Simulation summary

* Al1 Fe1 La2 O6 (#123): PBEsol crystallographic density Dx 6.982 g/cc, nearest-neighbor distance averaged over all atoms 2.042 Å, lattice constant a 3.775 Å, lattice parameter c 7.620 Å, mean bond length between the Fe site and its 6 nearest neighbours 1.901 Å
* fluorite-type BaBr2 (#225): PBE crystallographic density Dx 4.198 g/cc, nearest-neighbor distance averaged over all atoms 3.367 Å, lattice constant a 7.775 Å, mean bond length between the Br site and its 4 nearest neighbours 3.367 Å; vs experiment: BaBr2 (Pnma): density 4.78 g/cm³ (printed as specific gravity)
* Al2 Cu1 Rh1 (#99): r2SCAN crystallographic density Dx 6.745 g/cc, nearest-neighbor distance averaged over all atoms 2.499 Å, lattice constant a 3.191 Å, lattice parameter c 5.328 Å, mean bond length between the Rh site and its 12 nearest neighbours 2.727 Å
* Mo3 Ru4 Ti1 (#65): PBE crystallographic density Dx 10.43 g/cc, nearest-neighbor distance averaged over all atoms 2.602 Å, lattice constant a 6.858 Å, unit-cell edge length b 11.77 Å, lattice parameter c 2.920 Å, mean bond length between the Mo site and its 14 nearest neighbours 2.886 Å
* VSiC2 (P3m1): PBEsol crystallographic density Dx 3.944 g/cc, nearest-neighbor distance averaged over all atoms 1.900 Å, lattice constant a 3.111 Å, lattice parameter c 10.35 Å, mean bond length between the V site and its 4 nearest neighbours 1.941 Å
* Lu2 O2 Se1 (#164): PBEsol crystallographic density Dx 9.640 g/cc, nearest-neighbor distance averaged over all atoms 2.349 Å, lattice constant a 3.716 Å, lattice parameter c 6.639 Å; vs experiment: a = 3.741 Å (single crystal, 100 K, single-crystal X-ray diffraction)
* SnReS4 (P-6m2): PBE+D3(BJ) crystallographic density Dx 6.104 g/cc, nearest-neighbor distance averaged over all atoms 2.494 Å, lattice constant a 3.415 Å, lattice parameter c 11.66 Å, mean bond length between the Re site and its 6 nearest neighbours 2.422 Å
* As1 Cl1 Cu1 Li1 (#59): PBEsol crystallographic density Dx 4.003 g/cc, nearest-neighbor distance averaged over all atoms 2.362 Å, lattice constant a 3.997 Å, unit-cell edge length b 4.671 Å, lattice parameter c 8.038 Å, mean bond length between the Cu site and its 7 nearest neighbours 2.616 Å
* Mo2 Si6 Ti1 (#21): PBEsol crystallographic density Dx 5.615 g/cc, nearest-neighbor distance averaged over all atoms 2.514 Å, lattice constant a 4.661 Å, unit-cell edge length b 8.029 Å, lattice parameter c 6.453 Å, mean bond length between the Mo site and its 10 nearest neighbours 2.631 Å
* Rb2Sr8Si3S5 (Fmm2): r2SCAN crystallographic density Dx 3.260 g/cc, nearest-neighbor distance averaged over all atoms 2.861 Å, lattice constant a 12.20 Å, unit-cell edge length b 16.23 Å, lattice parameter c 11.48 Å, mean bond length between the Rb site and its 3 nearest neighbours 3.183 Å
* H3 Ru1 (#167), at 12 GPa: PBE crystallographic density Dx 8.301 g/cc, nearest-neighbor distance averaged over all atoms 1.784 Å, shortest Ru–neighbor distance in the first coordination shell 1.938 Å, distance from Ru to its farthest first-shell neighbor 1.938 Å, dilatation ΔV/V -19.65 %
* Ag2 Hg1 (#191): PBE crystallographic density Dx 11.74 g/cc, nearest-neighbor distance averaged over all atoms 2.830 Å, lattice constant a 4.837 Å, lattice parameter c 2.906 Å, mean bond length between the Hg site and its 14 nearest neighbours 3.113 Å
* C2 V1 Zr1 (#166): PBEsol crystallographic density Dx 6.478 g/cc, nearest-neighbor distance averaged over all atoms 2.163 Å, lattice constant a 3.115 Å, lattice parameter c 15.21 Å, mean bond length between the V site and its 6 nearest neighbours 2.123 Å
* C4 V3 Zr1 (#166): PBE crystallographic density Dx 6.094 g/cc, nearest-neighbor distance averaged over all atoms 2.131 Å, lattice constant a 3.049 Å, lattice parameter c 29.65 Å, mean bond length between the V site and its 6 nearest neighbours 2.111 Å
* Bi2 Hg1 (#69): PBEsol crystallographic density Dx 11.64 g/cc, nearest-neighbor distance averaged over all atoms 3.050 Å, lattice constant a 5.738 Å, unit-cell edge length b 9.966 Å, lattice parameter c 12.35 Å, mean bond length between the Hg site and its 6 nearest neighbours 3.263 Å
* InB3P4 (Amm2): rVV10 crystallographic density Dx 2.857 g/cc, nearest-neighbor distance averaged over all atoms 1.974 Å, lattice constant a 3.406 Å, unit-cell edge length b 14.81 Å, lattice parameter c 12.50 Å, mean bond length between the In site and its 3 nearest neighbours 2.263 Å
* Ga1 Ge2 In1 Te5 (#156): rev-vdW-DF2 crystallographic density Dx 6.332 g/cc, nearest-neighbor distance averaged over all atoms 2.885 Å, lattice constant a 4.193 Å, lattice parameter c 16.67 Å, mean bond length between the In site and its 6 nearest neighbours 3.015 Å
* InN (F-43m), at 3 GPa: PBE crystallographic density Dx 6.806 g/cc, nearest-neighbor distance averaged over all atoms 2.169 Å, minimum In–neighbor distance d_min 2.169 Å; vs experiment: InN (cubic, F-43m) at ambient pressure: density 6.97 g/cm³ (X-ray)
* γ-TiAl (#123): r2SCAN crystallographic density Dx 3.871 g/cc, nearest-neighbor distance averaged over all atoms 2.815 Å, lattice constant a 2.815 Å, lattice parameter c 4.053 Å, mean bond length between the Al site and its 12 nearest neighbours 2.832 Å; vs experiment: TiAl (tetragonal P4/mmm): a = 2.826, c = 4.074 Å (phase in multiphase Dy-doped Ti-Al alloy, XRD Rietveld refinement); TiAl (γ, L1_0, P4/mmm): density 3.837 g/cm³
* Co1 Ni3 Si8 (#221), +0.5% (001) biaxial strain: PBE crystallographic density Dx 4.806 g/cc, nearest-neighbor distance averaged over all atoms 2.333 Å, shortest Si–neighbor distance in the first coordination shell 2.326 Å, distance from Si to its farthest first-shell neighbor 2.352 Å, out-of-plane strain ε⊥ for the (001) orientation -0.529 %
* rock-salt SnTe (#225), +1% (001) biaxial strain: PBEsol crystallographic density Dx 6.448 g/cc, nearest-neighbor distance averaged over all atoms 3.144 Å, shortest Sn–neighbor distance in the first coordination shell 3.144 Å, distance from Sn to its farthest first-shell neighbor 3.176 Å, out-of-plane strain ε⊥ for the (001) orientation -0.034 %; vs experiment: unstrained SnTe (Fm-3m): density 6.45 g/cm³ (298 K)
* Cs2KInI6 (Fm-3m), +2.4% biaxial strain in the (001) plane: r2SCAN crystallographic density Dx 3.863 g/cc, nearest-neighbor distance averaged over all atoms 3.273 Å, shortest K–neighbor distance in the first coordination shell 3.309 Å, distance from K to its farthest first-shell neighbor 3.442 Å, out-of-plane strain ε⊥ for the (001) orientation -0.788 %
* In1 Ni1 Pd1 Sn1 (#156): PBEsol crystallographic density Dx 8.457 g/cc, nearest-neighbor distance averaged over all atoms 2.565 Å, lattice constant a 3.746 Å, lattice parameter c 6.442 Å, mean bond length between the In site and its 12 nearest neighbours 3.220 Å
* NbWC2 (R-3m): PBEsol crystallographic density Dx 11.77 g/cc, nearest-neighbor distance averaged over all atoms 2.187 Å, lattice constant a 3.109 Å, lattice parameter c 15.20 Å, mean bond length between the Nb site and its 6 nearest neighbours 2.217 Å